Calculated properties

Within LDA, a slab cut parallel to the (001) plane of SbY2 (about 8 Å thick) is found to have a near-Fermi-level density of states (DOS, window half-width ≈ 0.2 eV) of 0.861 states/eV per atom.
Within HSE06, cubic Al16Ni7Ti6 [Fm-3m, #225] is found to have a near-Fermi-level density of states (DOS, window half-width ≈ 0.4 eV) of 0.261 states/eV per atom.
Within PBEsol, tetragonal Ir4NiY5(110) surface [P4/mmm, #123] (7.1 Å film) is found to have a near-Fermi-level density of states (DOS, window half-width ≈ 0.2 eV) of 0.597 states/eV per atom.
Within optB86b-vdW, triclinic Cd5Hg3Se6Te2 [P1, #1] is found to have a calculated energy separation between the highest filled and lowest empty states of 0.000 eV.
Within r2SCAN, trigonal Pd2Se6Te [P-31m, #162] (remark: doubtful: it relaxed to a cell whose proportions differ from the given one's by over 8%) is found to have a mean atomic volume of 22.0 A^3/atom.
A slab cut parallel to the (100) plane of CuGaIrZn (about 10 Å thick, with Li for the outermost Cu) was studied in PBEsol, where its average nearest-neighbor distance ⟨dNN⟩ equals 2.572 Å, its distance between the outermost atomic planes equals 8.020 Å and its substituent–host NN distance in the slab equals 2.723 Å.
rhombohedral Ir6Nb7 [R-3m, #166] was studied in PBEsol, where its mean atomic volume equals 16.2 A^3/atom.
Within PBEsol, orthorhombic BrCs2I3Sn(100) surface [Immm, #71] (5.8 Å film) is found to have a CBM depth below vacuum of 3.01 eV.
Within SevenNet-l3i5 (machine-learned potential), the (110) surface of VO2 [I4/m] (14.1 Å film) is found to have a surface energy σ of 0.49 J/m².
monoclinic Cu2GeHgS3Se(010) surface [Cm, #8] (3.9 Å film) was studied in PBEsol, where its surface energy σ equals 0.47 J/m².
A neutral Pd vacancy (site 2 of 7) in Pd13In3 [Amm2] (32-atom cell, Pd-rich) was studied in r²SCAN+D3(BJ)-ATM, where its formation energy equals 1.41 eV.
orthorhombic BCrW(100) surface [Immm, #71] (6.1 Å film) was studied in PBEsol, where its near-Fermi-level density of states (DOS, window half-width ≈ 0.2 eV) equals 0.862 states/eV per atom.
MgAgPdZn [Pmmm] was studied in WC, where its mean atomic volume equals 15.4 A^3/atom.
The point defect Sr(Ba) (12-fold site) in orthorhombic Ba2O7Ta2 [Cmcm, #63] (1 in 8) was studied in r2SCAN, where its calculated maximum gap around the Fermi energy equals 3.458 eV and its calculated energy separation between the highest filled and lowest empty states equals 3.458 eV.
The point defect Co(Pd) in tetragonal Ba4P2Pd [I-42d, #122] (1 in 4) was studied in LDA, where its calculated energy separation between the highest filled and lowest empty states equals 0.000 eV.
A neutral Mg interstitial in Mg7Sc [Fm-3m] (64-atom cell, Sc-rich) was studied in MACE-MPA-0 (machine-learned potential), where its formation energy equals 1.59 eV.
tetragonal niobium nitride(110) surface [I4_1md, #109] (5.1 Å film) was studied in HSE06, where its calculated band gap Eg equals 0.58 eV. Experimentally, bulk NbN (Fm-3m) has a band gap of 0 eV (a metal, no gap).
Within r2SCAN, orthorhombic CdCu2S4Si [Pmn2_1, #31] is found to have a formation energy from the elements of -0.65 eV/atom.
A neutral N interstitial in PdCu3 [P63/mmc] (24-atom cell) was studied in HSE06, where its near-Fermi-level density of states (DOS, window half-width ≈ 0.4 eV) equals 0.224 states/eV per atom.
A neutral Ta vacancy in TaO2F [Imma] (32-atom cell, from the pure elements) was studied in LDA (remark: doubtful: it includes the strain energy of another functional's geometry), where its formation energy equals 16.52 eV.
tetragonal Ga2Ni5Si(100) surface [I4/mmm, #139] (9.1 Å film) was studied in PBEsol, where its calculated band gap Eg equals 0.00 eV.
Within LDA, tetragonal Hf2Ir3Mg(101) surface [P4/mmm, #123] (9.0 Å film) (remark: doubtful: it includes the strain energy of another functional's geometry) is found to have a surface energy σ of 2.60 J/m².
Within rVV10, hexagonal CoGeMn [P6_3/mmc, #194] is found to have a near-Fermi-level density of states (DOS, window half-width ≈ 0.4 eV) of 0.815 states/eV per atom, a spin polarization around the Fermi energy of -13.14 % and a maximum local spin moment of 2.301 μ_B. In experiments on CoGeMn (P63/mmc), the ordered moment is 2.4 μB (hexagonal Ni2In-type, for Mn, NMR).
The (100) surface of SrBe2N2 [I4/mcm] (8.4 Å film) was studied in HSE12, where its calculated minimum vertical band gap equals 2.926 eV.
A slab cut parallel to the (100) plane of CaScSe2 (about 8 Å thick ({110} on the underlying cubic axes), with Mg for the outermost Ca) was studied in PBEsol, where its calculated band gap Eg equals 0.00 eV.
Within r2SCAN, the neutral point defect Br(i) in tetragonal BrH2ISr2 [P4mm, #99] (24-atom cell) is found to have a calculated maximum gap around the Fermi energy of 2.471 eV and a calculated energy separation between the highest filled and lowest empty states of 1.146 eV.
Within SG4, tetragonal Ag3Hf(100) surface [P4/nmm, #129] (4.8 Å film) is found to have a calculated band gap Eg of 0.00 eV.
Within rev-vdW-DF2, a sheet of TaPtSe2Te2 [Pm] (2 layers) (remark: doubtful) is found to have a vacuum work function of 4.64 eV.
rhombohedral AuPd2Pt(11-20) surface [R-3m, #166] (11.1 Å film) was studied in optB88-vdW, where its near-Fermi-level density of states (DOS, window half-width ≈ 0.2 eV) equals 1.542 states/eV per atom.
The neutral point defect V(Cl) (site 1 of 3) in monoclinic molybdenum oxytrichloride [C2, #5] (30-atom cell, from the pure elements) was studied in HSE06 (remark: doubtful: it includes the strain energy of another functional's geometry), where its formation energy equals 2.83 eV.
Within MS0, Sr substituting for K in KHS [R3m] (1 in 12) is found to have a calculated maximum gap around the Fermi energy of 3.825 eV and a calculated energy separation between the highest filled and lowest empty states of 0.000 eV.
tetragonal AuNi2Pt3(110) surface [P4/mmm, #123] (5.8 Å film) was studied in r2SCAN, where its net magnetization equals 0.55 μ_B/atom.